Computed values

- Sr<sub>3</sub>CaHg<sub>8</sub> [Cm]: hybrid DFT (HSE06) average DOS within approximately ±0.4 eV of the Fermi level 0.492 states/eV per atom
- Ga<sub>2</sub>SbSe<sub>4</sub> [I4/m]: DFT-PBEsol average DOS within approximately ±0.4 eV of the Fermi level 0.370 states/eV per atom
- Nb<sub>3</sub>Ir [Pm-3n]: LAK average DOS within approximately ±0.4 eV of the Fermi level 0.621 states/eV per atom
- Ba<sub>6</sub>InGaO<sub>10</sub> [I-42m], +3% biaxial strain in the (001) plane, other dimensions held: DFT-PBEsol average DOS within approximately ±0.4 eV of the Fermi level 1.114 states/eV per atom, strain energy 13.83 meV per atom, avg. in-plane stress (+ = tension) 3.908 GPa
- Sr6Ag3AlSn2 [C2]: DFT (r2SCAN) average DOS within approximately ±0.4 eV of the Fermi level 0.636 states/eV per atom
- HfTaPd10 [C2/m]: LDA (VWN) average DOS within approximately ±0.4 eV of the Fermi level 0.541 states/eV per atom
- 4Hb-TaS<sub>2</sub>, -1.5% biaxial strain in the (11-20) plane: DFT (LDA) average DOS within approximately ±0.4 eV of the Fermi level 0.520 states/eV per atom
- Mn<sub>3</sub>Pt [Pm-3m]: DFT (r2SCAN) average DOS within approximately ±0.4 eV of the Fermi level 0.631 states/eV per atom, electron spin polarization in an energy window around E<sub>F</sub> -49.22 %, largest atomic spin magnetic moment 4.038 μB [experiment: ordered moment = 3 μB (for Mn, give or take 0.3, at 77 K, by neutron diffraction, on a powder)]
- Ca<sub>2</sub>IrRhN<sub>2</sub> [Pmmm]: optB88-vdW average DOS within approximately ±0.4 eV of the Fermi level 0.421 states/eV per atom
- Co<sub>2</sub>SiGe<sub>3</sub> [Pn-3m]: DFT (r2SCAN) average DOS within approximately ±0.4 eV of the Fermi level 0.427 states/eV per atom, highest phonon frequency at q = 0 for the cell used in the calculation 285.9 cm⁻¹, mixing energy relative to CoSi<sub>2</sub> and CoGe<sub>2</sub> in the Fm-3m structure 35.80 meV per atom
- ZrB [Cmcm]: BEEF-vdW average DOS within approximately ±0.4 eV of the Fermi level 0.662 states/eV per atom
- Ti<sub>4</sub>TaWAl<sub>6</sub> [C2/m]: HSE12s+SOC average DOS within approximately ±0.4 eV of the Fermi level 0.505 states/eV per atom
- VSe [Pnma]: r²SCAN+D3(BJ)-ATM+SOC average DOS within approximately ±0.4 eV of the Fermi level 0.764 states/eV per atom
- ZrTaPd<sub>10</sub> [C2/m]: DFT-PBEsol average DOS within approximately ±0.4 eV of the Fermi level 0.529 states/eV per atom, G<sub>H</sub> 82.70 GPa, aggregate Young's modulus Y (VRH) 218.7 GPa, Hill-averaged Poisson ratio 0.322, v<sub>L</sub> (polycrystal) 5.070 km s⁻¹, isotropic aggregate V<sub>S</sub> 2.597 km s⁻¹
- Mg<sub>2</sub>B<sub>3</sub> [C2/m]: MS1 average DOS within approximately ±0.4 eV of the Fermi level 0.353 states/eV per atom
- TaTiN2 [P321]: HSEsol+SOC average DOS within approximately ±0.4 eV of the Fermi level 0.253 states/eV per atom
- FeO [Cmcm]: DFT-PBEsol average DOS within approximately ±0.4 eV of the Fermi level 0.701 states/eV per atom, highest phonon frequency at q = 0 for the cell used in the calculation 472.4 cm⁻¹, largest atomic spin magnetic moment 3.195 μB [experiment: FeO (Fm-3m): ordered moment = 4.03 μB (for Fe, for the composition Fe₀.₉₉O, at 8 K, by neutron diffraction, on a powder)]
- La<sub>6</sub>AsP<sub>3</sub>Se<sub>2</sub> [C2], +2.4% biaxial strain in the (100) plane, other dimensions held: hybrid DFT (HSE06) average DOS within approximately ±0.4 eV of the Fermi level 0.289 states/eV per atom, strain energy 16.60 meV per atom, avg. in-plane stress (+ = tension) 3.760 GPa
- ZrNb2Mo [Cmmm]: DFT (r2SCAN) average DOS within approximately ±0.4 eV of the Fermi level 1.119 states/eV per atom, highest phonon frequency at q = 0 for the cell used in the calculation 231.2 cm⁻¹
- hcp Ca [P63/mmc]: r²SCAN+D4 average DOS within approximately ±0.4 eV of the Fermi level 1.311 states/eV per atom
- YCo<sub>2</sub>Ni<sub>2</sub>Sn [Cmmm]: rVV10 average DOS within approximately ±0.4 eV of the Fermi level 1.300 states/eV per atom, electron spin polarization in an energy window around E<sub>F</sub> -39.15 %, largest atomic spin magnetic moment 0.925 μB
- SrAg<sub>3</sub>Ga<sub>2</sub> [P6/mmm]: r²SCAN+SOC average DOS within approximately ±0.4 eV of the Fermi level 0.412 states/eV per atom
- In<sub>2</sub>Sb [P6<sub>3</sub>/mmc]: TM average DOS within approximately ±0.4 eV of the Fermi level 0.364 states/eV per atom
- AlIn<sub>3</sub> [P6<sub>3</sub>/mmc]: DFT (r2SCAN) average DOS within approximately ±0.4 eV of the Fermi level 0.445 states/eV per atom, highest phonon frequency at q = 0 for the cell used in the calculation 143.4 cm⁻¹
- WRuPtNi [Pmmm]: DFT-PBEsol average DOS within approximately ±0.4 eV of the Fermi level 0.860 states/eV per atom, highest phonon frequency at q = 0 for the cell used in the calculation 231.8 cm⁻¹, mixing energy relative to WRu<sub>2</sub>Ni and WPt<sub>2</sub>Ni in the P4/mmm structure -76.63 meV per atom
- MgRh<sub>6</sub>Si<sub>4</sub> [P-6m2]: vdW-DF-cx average DOS within approximately ±0.4 eV of the Fermi level 0.386 states/eV per atom
- ScCuRhSi<sub>2</sub> [F222]: hybrid DFT (HSE06) average DOS within approximately ±0.4 eV of the Fermi level 0.439 states/eV per atom, highest phonon frequency at q = 0 for the cell used in the calculation 489.4 cm⁻¹, mixing energy relative to ScRh<sub>2</sub>Si<sub>2</sub> and ScCu<sub>2</sub>Si<sub>2</sub> in the I4/mmm structure 64.14 meV per atom
- Mg<sub>4</sub>ZnCd<sub>3</sub>Hg<sub>4</sub> [P-43m], on the lattice of Mg4ZnCd3In4: HSEsol average DOS within approximately ±0.4 eV of the Fermi level 0.335 states/eV per atom
- VCrNbC<sub>3</sub> [C2]: HSE12s average DOS within approximately ±0.4 eV of the Fermi level 0.203 states/eV per atom, electron spin polarization in an energy window around E<sub>F</sub> -43.39 %, largest atomic spin magnetic moment 2.554 μB
- MgCdIn [F-43m]: rMS-RPBEl average DOS within approximately ±0.4 eV of the Fermi level 0.373 states/eV per atom
- Si2Te3 [P-31m]: r²SCAN+rVV10 average DOS within approximately ±0.4 eV of the Fermi level 0.292 states/eV per atom, highest phonon frequency at q = 0 for the cell used in the calculation 491.8 cm⁻¹
- La<sub>3</sub>SbBiAs [C2/c], at 0.5 GPa: r²SCAN+SOC average DOS within approximately ±0.4 eV of the Fermi level 0.164 states/eV per atom